First-principles data

| compound | symmetry | case | experiment | functional | remark | result |
|---|---|---|---|---|---|---|
| Y2C electride | R-3m | -0.8% biaxial strain in the (0001) plane | unstrained Y2C (R-3m): band gap = 0 eV (metallic, no gap) | r2SCAN+D3(BJ)-ATM | - | calculated electronic band gap 0.00 eV |
| MgBiO3 | R-3 | -2% biaxial strain in the (10-10) plane | - | MACE-MPA-0 (machine-learned potential) | without LO-TO splitting | highest optical phonon frequency at Γ 597 cm-1 |
| CsH2N | No. 8 | +1% biaxial strain parallel to (100) | - | PBEsol | without LO-TO splitting | highest optical phonon frequency at Γ 3360 cm-1 |
| Y2In3Ga3As8 | No. 156 | - | - | PBEsol | - | atomic volume 27.1 A^3/atom |
| CaZnSi | P4/nmm | - | - | r²SCAN | - | room-temperature resistivity 43.0 micro-ohm cm |
| Ti2AlN | No. 12 | - | Ti2AlN (H phase, P63/mmc): density = 4.31 g/cm³ (298 K, from X-ray lattice parameters) | r²SCAN | - | a-axis lattice constant 5.146 Å; unit-cell parameter b 2.972 Å; cell length c 7.102 Å; mass density 4.308 g/cm³; mean nearest-neighbour (NN) spacing 2.269 Å; mean nearest-neighbour (NN) distance of aluminum for a coordination number of 12 2.912 Å |
| Ga3P2Sb | No. 44 | - | Ga3P2Sb (alloy, F-43m): band gap = 1.65 eV (film) | r²SCAN | - | calculated lowest direct band-gap energy E_dir 1.061 eV |
| CoPt7 | Fm-3m | - | - | LDA | - | atomic volume 14.4 A^3/atom |
| Sr3Be3SbAs2H3 | No. 146 | - | - | HISS+SOC | - | direction-averaged hole mass mh (harmonic mean) 0.569 mₑ; Voigt–Reuss–Hill shear modulus 49.05 GPa; aggregate Young's modulus Y (VRH) 115.7 GPa; highest zone-center phonon frequency of the computed cell 1507 cm-1; energy of mixing ΔE_mix (reference states: SrBeAsH and SrBeSbH, both in space group P3m1) 8.502 meV atom⁻¹; Poisson's ratio (Hill) 0.179 |
| ZrSn3S6Se2 | R-3m | - | - | r²SCAN | - | minimum optical phonon frequency ω_min at the Γ point (imaginary modes negative) 33.97 cm-1 |
| Nb2CuAl | No. 139 | - | - | AM05 | - | calculated electronic band gap 0.00 eV |
| Si3C | No. 156 | P = 12 GPa | - | r²SCAN | doubtful: the cell's symmetry or starting geometry may have kept it from a lower structure | atomic volume 12.5 A^3/atom |
| Co2FeAl | Fm-3m | - | - | SevenNet-0 (machine-learned potential) | - | atomic volume 11.6 A^3/atom |
| Nb4Cu | No. 12 | - | - | MACE-MPA-0 (machine-learned potential) | - | compression modulus 162 GPa |
| Zn3PBrI2 | No. 6 | - | - | r²SCAN | - | calculated electronic band gap 2.42 eV |
| AlAsS4 | No. 82 | - | - | r2SCAN+D4 | - | calculated lowest direct band-gap energy E_dir 2.222 eV |